Computed values

- Hf4Ti2SiGeO16 in Pmmm: DFT (PBE) E_form -2.90 eV/atom
- TaMo2SnSe4S4 in P3m1: DFT (LDA) E_form -0.68 eV/atom
- Zn4CdS4Se in Cm: PET-MAD-S 1.6 (machine-learned potential) E_form -0.95 eV/atom
- MoNbO4 in P-421m: DFT (LDA) E_form -2.66 eV/atom
- Bi2O2Se in I4/mmm: SevenNet-0+D3(BJ) (machine-learned potential) E_form -1.11 eV/atom [experimental value: formation enthalpy = -438 kJ/mol (give or take 0.035, at 298 K, from decomposition pressures)]
- WMoS2Te2 in Pm, sheet, 1L: PET-OMAD-S (machine-learned potential) (remark: doubtful: it includes the strain energy of another functional's geometry) E_form -0.51 eV/atom
- 2H-WS2: DFT (LDA) E_form -1.05 eV/atom [experimental value: formation enthalpy = -259.4 kJ/mol (hexagonal, 298 K)]
- Sb3Se8 in R-3: DFT (PBEsol) E_form -0.05 eV/atom
- γ-Ge3N4: SevenNet-0 (machine-learned potential) E_form -0.01 eV/atom [experimental value: Ge3N4 (phase not stated): formation enthalpy = -15.7 kcal/mol, or -0.0973 eV/atom (298 K)]
- CoNi2Ge6 in Immm: DFT (PBE) E_form -0.17 eV/atom
- Ba2ScTaO6 in Amm2: RPBE (remark: doubtful: it includes the strain energy of another functional's geometry) E_form -2.93 eV/atom
- Sn2GeTe6, sheet: r²SCAN+D3(BJ) E_form 0.04 eV/atom
- WRh3 in P63/mmc: DFT (PBE) E_form -0.28 eV/atom
- γ-Ca3P2O8: PBE+D3(BJ) E_form -2.98 eV/atom [experimental value: Ca3P2O8 (phase not stated): formation enthalpy = -4119 kJ/mol, or -3.284 eV/atom (298 K)]
- Sr2HfSiO6 in Fm-3m: DFT (PBEsol) E_form -3.21 eV/atom
- PbSnO2 in P4mm, sheet, 1L: DFT (r2SCAN) (remark: doubtful: it includes the strain energy of another functional's geometry) E_form -1.28 eV/atom
- ZrTa4C5 in R-3m: DFT (r2SCAN) (remark: doubtful: it includes the strain energy of another functional's geometry) E_form -0.81 eV/atom
- RuNi7Si4 in C2/m: DFT (PBE) (remark: doubtful: it includes the strain energy of another functional's geometry) E_form -0.47 eV/atom
- Hf2Zr3TaN6 in P3m1: DFT (r2SCAN) E_form -1.83 eV/atom
- Ti4PdPt3Sn3Si in R3m: AM05 (remark: doubtful: it includes the strain energy of another functional's geometry) E_form -0.74 eV/atom
- TaTiSi4 in F222: DFT (PBEsol) E_form -0.62 eV/atom
- MnFe in P4/mmm: AM05 (remark: doubtful: it includes the strain energy of another functional's geometry) E_form 0.00 eV/atom
- NbVSn2O8 in Immm: DFT (LDA) (remark: doubtful: it includes the strain energy of another functional's geometry) E_form -2.40 eV/atom
- ZrSnSe2S2, sheet: DFT (PBE) (remark: doubtful: it includes the strain energy of another functional's geometry) E_form -0.82 eV/atom